How well do first-principles methods describe ZnSnSb2 (I-42d)?

Lattice constant a. Calculations give 6.385 Å with DFT-PBE, 6.315 Å with PBE0, 6.258 Å with revPBE+D3, 6.277 Å with DFT-PBEsol, 6.215 Å with HSE06+D3, 6.324 Å with DFT-HSE06, 6.276 Å with r2SCAN+D3, 6.29 Å with PBE+D3, 6.22 Å with DFT (LDA), 6.251 Å with HSEsol, 6.311 Å with DFT-r2SCAN, 6.431 Å with B3LYP, 6.283 Å with r2SCAN0 and 6.28 Å with r2SCAN+rVV10. In the lab it is 6.28 Å (chalcopyrite), 6.273 Å (chalcopyrite, 298 K) and 6.284 Å (295 K, powder XRD).